Simulation summary

formula, symmetry, system, theory, result, experiment
MgBeSiO4, No. 62, treated as non-magnetic, r2SCAN meta-GGA, formation energy from the elements -2.89 eV/atom, -
ZrSn3O8, No. 47, -, r2SCAN meta-GGA, total magnetic moment per atom 0.00 μ_B/atom, -
hexagonal YGaO3, No. 185, -, r2SCAN meta-GGA, formation energy from the elements -2.99 eV/atom, -
Mg3BN3, P63/mmc, -, HSE06 hybrid DFT, formation energy from the elements -0.90 eV/atom, -
(001)-oriented ReSeS surface, No. 2, -, r²SCAN+rVV10, specific surface energy 0.18 J/m^2, -
Magnéli phase Ti6O11, P-1, -, r²SCAN+U, cell volume per atom 10.7 Å^3/atom, volume = 10.52 Å³/atom (diffraction)
RbNa2PO4, No. 31, -, r2SCAN meta-GGA, cell volume per atom 14.9 Å^3/atom, -
W2MoB6, No. 63, -, r2SCAN meta-GGA, cell volume per atom 9.5 Å^3/atom, -
rhombohedral KNbO3, R3m, -, HSE06 hybrid DFT, computed minimum vertical gap between the valence and conduction bands 4.49 eV, -
WMo2O6, P321, -, r²SCAN+U, computed Kane energy at the minimum direct band gap 0.00 eV; computed absorption onset relative to the band gap 0.13 eV; birefringence Δn at 589 nm 0.411; refractive index at 589 nm 3.25, -
Sr2Ti3O8, No. 35, -, r2SCAN meta-GGA, ε∞ 5.27; lowest zone-centre optical mode frequency 68 cm⁻¹; max. Gamma-point phonon frequency (incl. LO/TO splitting) 852 cm⁻¹; lowest polar phonon frequency 68 cm⁻¹; static birefringence Δn(0) 10, -
Nb5BeZn2, No. 140, spin-orbit: if heavy, r2SCAN meta-GGA, "ω_log (r2SCAN, with any SOC correction) 16.5 meV; r2SCAN London penetration depth λL in the clean limit, including any SOC correction 95 nm; ξ0 (clean limit, r2SCAN + any SOC correction) 49 nm; relative spread of the superconducting gap over the Fermi surface (r2SCAN, with any SOC correction) 31 %; λ⟨ω²⟩ (r2SCAN, with any SOC correction) 260 meV²", -
NbIr2B2, No. 9, -, r2SCAN meta-GGA, cell volume per atom 11.5 Å^3/atom, -
MgAlAsSe, No. 160, "temperature: 300, mass of: Mg, mass: 54.9", "Boltzmann equation in PET-MAD, on a structure that the potential relaxed and DFT didn't, with Mg's mass set to 54.9", "average κL at room temperature (MLIP, BTE, one element's mass modified) 15.22 W/(m·K); lattice thermal conductivity along the most conductive direction at room temperature from the Boltzmann transport equation (machine-learned potential, atomic mass of one element changed) 18.42 W/(m·K); lowest directional κL at room temperature from the phonon Boltzmann transport equation using a machine-learning interatomic potential, with one element's mass modified 8.83 W/(m·K); κ_lat anisotropy (max/min) at room temperature from the phonon BTE using an ML potential, with mass substitution on one element 2.09; isotopically pure κ_lat at room temperature (orientational average, phonon BTE, machine-learned force field, mass substitution on one element) 15.78 W/(m·K); phonon ⟨Γ/ω⟩ at room temperature (MLIP, BTE, modified mass for one element) 0.61 %", -
Mo2Si2O7, No. 162, -, "r²SCAN+U, quasi-harmonic to first order", directionally averaged coefficient of linear thermal expansion αL at room temperature from r2SCAN+U 0.7 ppm/K; mean linear thermal expansion coefficient from 300 to 1000 K calculated with r2SCAN+U 2.0 ppm/K; r2SCAN+U Grüneisen parameter γ at room temperature 0.15; αK_T at room temperature from r²SCAN+U 0.31 MPa/K, -
W3C, No. 167, -, r2SCAN meta-GGA, total magnetic moment per atom 0.00 μ_B/atom, -
TiSeS, No. 186, treated as non-magnetic, r²SCAN+rVV10, formation energy from the elements -1.36 eV/atom, -
Mg3Ni4O8, No. 166, -, r²SCAN+U, formation energy from the elements -1.90 eV/atom, -
ZrNb10N, No. 129, -, r2SCAN meta-GGA, formation energy from the elements -0.31 eV/atom, -
FeNbO4, No. 113, -, r²SCANh, computed minimum vertical gap between the valence and conduction bands 3.12 eV; computed fundamental gap including spin–orbit effects 3.08 eV; crystallographic density Dx 5.35 g/cm³; ΔE vs. competing phases 24 meV/atom, "FeNbO4 (phase not stated): optical gap = 2.05 eV (indirect, photoelectrolysis quantum efficiency); FeNbO4 (alloy, Pbcn): band gap = 2.08 eV (photoelectrochemical spectral response)"
GeAs2, No. 113, -, HSE06 hybrid DFT, computed minimum vertical gap between the valence and conduction bands 1.76 eV, "GeAs2 (orthorhombic GeAs2 type, Pbam): band gap = 1.06 eV"
ScAg3In2, P63/mmc, -, "r²SCAN, for the best-conducting or the mean polarisation", lowest plasmon energy ħω_p (highest-conductivity or averaged polarization) 10.59 eV, -
Mg7Si2Bi2, R-3m, -, HSE06 hybrid DFT, computed minimum vertical gap between the valence and conduction bands 1.34 eV, -
LiHf3N4, No. 221, -, r2SCAN meta-GGA, "minimum ħω_p over polarizations 5.37 eV; ωp,mid/ωp,max (principal values) 1; planar-surface αs 47 %; luminous transmittance in daylight (200 nm film) 33 %; −ε′/ε″ (555 nm) 0.00; reflectivity R(λ = 555 nm) 8 %", -
rocksalt ZrN, -, spin-orbit: if heavy, "phonons alone in r²SCAN, at 300 K", "r2SCAN electron-phonon resistivity at room temperature, SOC-corrected where applicable 14.45 μΩ-cm; r2SCAN electron mean free path at room temperature, including any spin-orbit correction 4.8 nm", -
SiTe, No. 160, -, r²SCAN+rVV10, shear modulus G 39 GPa; Young's modulus E 91 GPa, -
Mg13GeO12, P63/mmc, -, r2SCAN meta-GGA, optical transmission window width above the lowest-energy plasmon 0.10 eV; photon-energy span of the hyperbolic band 1.34 eV; CIELAB chroma 36; perceptual lightness L* 54; a* (redness/greenness) -4; b* value 36, -
(11-21)-oriented LaMg2Bi2 surface, No. 164, -, r²SCAN+rVV10, work function 3.60 eV, -
ZnV4O11, No. 12, -, r2SCAN meta-GGA, cell volume per atom 13.1 Å^3/atom, -
Cs2RbCa2VMo2O12, No. 15, -, r2SCAN meta-GGA, bulk modulus K 46 GPa, -
KNaCaSiS4, No. 3, -, HSE06 hybrid DFT, cell volume per atom 24.2 Å^3/atom, -
(100)-oriented ScTc2SiC surface, No. 63, -, r2SCAN meta-GGA, work function 3.75 eV, -